{"compound": "monoclinic TlGaSe2", "space_group": "C2/c", "experimental value": "volume = 28.00 Å³/atom (diffraction)", "method": "optB88-vdW", "average volume per atom [A^3/atom]": 28.7}
{"compound": "K2SO4", "space_group": "Pnma", "experimental value": "volume = 15.17 Å³/atom (15 K, diffraction)", "method": "BLYP", "average volume per atom [A^3/atom]": 17.0}
{"compound": "akimotoite (MgSiO3)", "space_group": "R-3", "experimental value": "volume = 8.75 Å³/atom (diffraction)", "method": "LAK", "average volume per atom [A^3/atom]": 8.8}
{"compound": "Sr₄V₂O₄(Se₂O₅)(SeO₃)₄", "space_group": "Fdd2", "experimental value": "volume = 14.90 Å³/atom (296 K, diffraction)", "method": "rev-vdW-DF2", "average volume per atom [A^3/atom]": 14.8}
{"compound": "Ba₆Al₄(B₆O₁₃)(B₆O₁₄)(BO₃)₂", "space_group": "P-1", "experimental value": "volume = 12.44 Å³/atom (290 K, diffraction)", "method": "HSEsol", "average volume per atom [A^3/atom]": 12.3}
{"compound": "mullite-type Bi₂Fe₄O₉", "experimental value": "volume = 13.43 Å³/atom (diffraction)", "method": "HSEsol", "average volume per atom [A^3/atom]": 13.2}
{"compound": "K3SmGa3B12S12I", "space_group": "P6322", "experimental value": "volume = 21.05 Å³/atom (293 K, diffraction)", "method": "revPBE+D3", "average volume per atom [A^3/atom]": 20.2}
{"compound": "A15 V₃Ga", "method": "revPBE+D3", "average volume per atom [A^3/atom]": 12.8}
{"compound": "type-I clathrate Ba₄Cu₃Ge₂₀", "experimental value": "volume = 22.53 Å³/atom (diffraction)", "method": "DFT (PBE)", "average volume per atom [A^3/atom]": 23.4}
{"compound": "TaCl₃", "space_group": "C2/m", "experimental value": "TaCl3 (Fd-3m): volume = 41.17 Å³/atom (diffraction)", "method": "LAK", "average volume per atom [A^3/atom]": 24.1}
{"compound": "anatase (TiO₂)", "experimental value": "volume = 11.35 Å³/atom (298 K, diffraction)", "method": "revPBE", "average volume per atom [A^3/atom]": 11.9}
{"compound": "brannerite-type MgV₂O₆", "experimental value": "volume = 11.28 Å³/atom (diffraction)", "method": "HSEsol", "remark": "it relaxed far from the starting structure", "average volume per atom [A^3/atom]": 12.8}
{"compound": "c-Zr₃N₄", "experimental value": "volume = 10.94 Å³/atom (diffraction)", "method": "LAK", "average volume per atom [A^3/atom]": 11.5}
{"compound": "Y₃Sc₂Al₃O₁₂", "space_group": "Ia-3d", "experimental value": "volume = 11.55 Å³/atom (diffraction)", "method": "DFT (PBE)", "average volume per atom [A^3/atom]": 12.0}
{"compound": "Rh2VSn", "space_group": "I4/mmm", "experimental value": "volume = 15.04 Å³/atom (diffraction)", "method": "PBE+D3", "average volume per atom [A^3/atom]": 14.9}
{"compound": "YbFe₂O₄", "space_group": "R-3m", "experimental value": "volume = 12.33 Å³/atom (diffraction)", "method": "r²SCAN+U", "average volume per atom [A^3/atom]": 12.4}
{"compound": "BaNd₂CuO₅", "space_group": "P4/mbm", "experimental value": "volume = 14.52 Å³/atom (diffraction)", "method": "r²SCAN+D3", "average volume per atom [A^3/atom]": 14.5}
{"compound": "ZrB₁₂", "space_group": "Fm-3m", "experimental value": "volume = 7.81 Å³/atom (140 K, diffraction)", "method": "DFT (PBE)", "average volume per atom [A^3/atom]": 7.8}
{"compound": "hexagonal Laves phase ScFe₂", "space_group": "P6₃/mmc", "experimental value": "ScFe2 (Fd-3m): volume = 14.53 Å³/atom (diffraction)", "method": "optB88-vdW", "average volume per atom [A^3/atom]": 13.7}
{"compound": "Ca5(BO3)3F", "space_group": "Cm", "experimental value": "volume = 12.59 Å³/atom (diffraction)", "method": "r²SCAN0", "average volume per atom [A^3/atom]": 12.4}
{"compound": "Tl₂O", "space_group": "R-3m", "experimental value": "volume = 22.51 Å³/atom (diffraction)", "method": "B3LYP", "remark": "it relaxed far from the starting structure", "average volume per atom [A^3/atom]": 46.5}
{"compound": "CuCd(SeO₃)₂", "space_group": "P2₁/c", "experimental value": "volume = 14.13 Å³/atom (293 K, diffraction)", "method": "DFT-LDA", "average volume per atom [A^3/atom]": 13.3}
{"compound": "marcasite-type RuSb₂", "experimental value": "volume = 21.05 Å³/atom (diffraction)", "method": "DFT (PBE)", "average volume per atom [A^3/atom]": 21.9}
{"compound": "Ni₂VGa", "space_group": "Fm-3m", "experimental value": "volume = 12.23 Å³/atom (diffraction)", "method": "MACE-MPA-0 (a learned potential that was trained on PBE), at its own relaxed structure and not DFT's", "average volume per atom [A^3/atom]": 12.2}
{"compound": "RbY(TeO₃)₂", "space_group": "Pnma", "experimental value": "volume = 17.90 Å³/atom (298 K, diffraction)", "method": "BEEF-vdW", "average volume per atom [A^3/atom]": 19.8}
{"compound": "lawsonite (CaAl₂Si₂O₇(OH)₂·H₂O)", "space_group": "Cmcm", "experimental value": "volume = 8.89 Å³/atom (296 K, diffraction)", "method": "DFT (PBEsol)", "average volume per atom [A^3/atom]": 8.9}
{"compound": "1T-TiSe₂", "experimental value": "volume = 21.60 Å³/atom (diffraction)", "method": "B3LYP", "remark": "it relaxed far from the starting structure", "average volume per atom [A^3/atom]": 34.2}
{"compound": "HoIr", "space_group": "Pm-3m", "experimental value": "volume = 19.36 Å³/atom (diffraction)", "method": "r²SCAN0", "average volume per atom [A^3/atom]": 19.3}
{"compound": "cubic La2O3", "space_group": "Ia-3", "experimental value": "volume = 18.62 Å³/atom (diffraction)", "method": "MS2", "average volume per atom [A^3/atom]": 18.1}
{"compound": "Rb2In2(Te4O10)(TeO3)2", "space_group": "P-1", "experimental value": "volume = 17.27 Å³/atom (298 K, diffraction)", "method": "BLYP", "average volume per atom [A^3/atom]": 19.6}
{"compound": "Ti4Ni2O", "space_group": "Fd-3m", "experimental value": "volume = 12.98 Å³/atom (diffraction)", "method": "LAK", "average volume per atom [A^3/atom]": 13.3}
{"compound": "Co₂FeGa", "space_group": "Fm-3m", "experimental value": "volume = 11.80 Å³/atom (diffraction)", "method": "DFT-LDA", "average volume per atom [A^3/atom]": 10.8}